Calculated properties

Calculations on Ni4Rh (space group No. 139) ((001) in-plane biaxial strain of +1%) with SevenNet-l3i5 (machine-learned potential) yield a volume of 11.7 Å³ per atom.
Calculations on cubic perovskite BaNbO3 with DFT (PBEsol) yield a volume of 13.5 Å³ per atom. Experiment gives it a volume of 13.18 Å³/atom (diffraction).
Calculations on CdHg2Se5Zn2 (space group No. 160) with DFT (PBEsol) yield a volume of 26.0 Å³ per atom.
Calculations on LaGaSn (space group P6/mmm) with DFT (PBEsol) yield a volume of 25.9 Å³ per atom.
With r²SCAN+D3(BJ), we obtain for technetium hexafluoride (space group No. 148) (at 4 gigapascals) (remark: doubtful) a volume of 11.5 Å³ per atom.
With rVV10, we obtain for octafluoronaphthalene (C10F8) (at 1 gigapascals) a volume of 11.3 Å³ per atom. Experimentally, C10F8 (P21/c) at ambient pressure has a volume of 11.76 Å³/atom (100 K, diffraction).
With r²SCAN+D3(BJ), we obtain for Te3As4 (space group R-3m) (-1.5% uniaxial strain along [0001]) a volume of 25.5 Å³ per atom.
With EAM (force field), we obtain for AgAl3Ti (space group No. 156) (at 10 gigapascals) a volume of 17.2 Å³ per atom.
Calculations on Cd2MgTe3 (space group No. 5) with DFT (r2SCAN) yield a volume of 31.0 Å³ per atom.
With r²SCAN+D4, we obtain for CS2 (space group Cmce) (at 0.5 GPa) a volume of 24.3 Å³ per atom.
With SevenNet-l3i5 (machine-learned potential), we obtain for Co3NiSi4Ti2 (space group No. 21) a volume of 12.8 Å³ per atom.
Calculations on CdPb4Te5 (space group No. 139) ((001) in-plane biaxial strain of +1%) with DFT (r2SCAN) yield a volume of 34.2 Å³ per atom.
Calculations on In3Te4 (space group No. 166) (-3% axial strain in the [0001] direction) with HSE06+D3(BJ) yield a volume of 28.6 Å³ per atom.
Calculations on Hg3Zn3S4Te2 (space group P3m1) with DFT (r2SCAN) yield a volume of 25.5 Å³ per atom.
With DFT (PBEsol), we obtain for O2Sm (space group No. 12) a volume of 13.4 Å³ per atom.
Calculations on Ga2O11Si3Sn (space group No. 1) with MACE-MPA-0+D3(BJ) (machine-learned potential) yield a volume of 13.9 Å³ per atom.
With HSEsol, we obtain for PbO2 (space group I41/amd) a volume of 15.3 Å³ per atom. In the lab, PbO2 (P42/mnm) shows a volume of 13.87 Å³/atom (diffraction).
With DFT (LDA), we obtain for CdRb4Sn2Zn (space group No. 12) a volume of 36.4 Å³ per atom.
With MS-PBEl, we obtain for BiCdGaTe (space group No. 160) a volume of 34.0 Å³ per atom.
With DFT (r2SCAN), we obtain for LiZn2AlSe4 (space group I-4) a volume of 22.7 Å³ per atom.
With PET-OMat-S (machine-learned potential), we obtain for dihafnium silicide (space group No. 140) a volume of 18.7 Å³ per atom.
With PET-OMAD-S (machine-learned potential), we obtain for Pb4S3Se2Te3Zn4 (space group No. 6) (remark: doubtful: the cells may differ in a second way, such as a distortion that only some of them made, so their differences needn't come from the stated change) a volume of 26.2 Å³ per atom.
Calculations on Al2Ta5Ti (space group No. 115) with SevenNet-l3i5 (machine-learned potential) yield a volume of 17.4 Å³ per atom.
Calculations on Al5HfNi2 (space group No. 139) ((001) in-plane biaxial strain of -4.5%) with vdW-DF3-opt1 yield a volume of 13.6 Å³ per atom.
With DFT (r2SCAN), we obtain for As2CaCu2Sr (space group No. 164) a volume of 21.1 Å³ per atom.
Calculations on N4UW (space group No. 123) with DFT (PBEsol) yield a volume of 10.7 Å³ per atom.
With PET-OMAD-S (machine-learned potential), we obtain for CNTiZr (space group No. 160) (-0.8% axial strain in the [1-100] direction) a volume of 10.9 Å³ per atom.
With vdW-DF-cx, we obtain for CuInNi2Sb (space group No. 156) a volume of 15.7 Å³ per atom.
Calculations on AlCo5NbTi (space group No. 25) with DFT (LDA) yield a volume of 11.5 Å³ per atom.
With DFT (r2SCAN), we obtain for AlCuMgTe3 (space group No. 8) a volume of 29.5 Å³ per atom.
With SevenNet-0 (machine-learned potential), we obtain for Cu2GeV (space group No. 139) (-2% axial strain in the [110] direction) a volume of 13.1 Å³ per atom.
Calculations on Ba4Bi3LiO12 (space group No. 229) (-2% axial strain in the [111] direction) with DFT (r2SCAN) yield a volume of 15.2 Å³ per atom.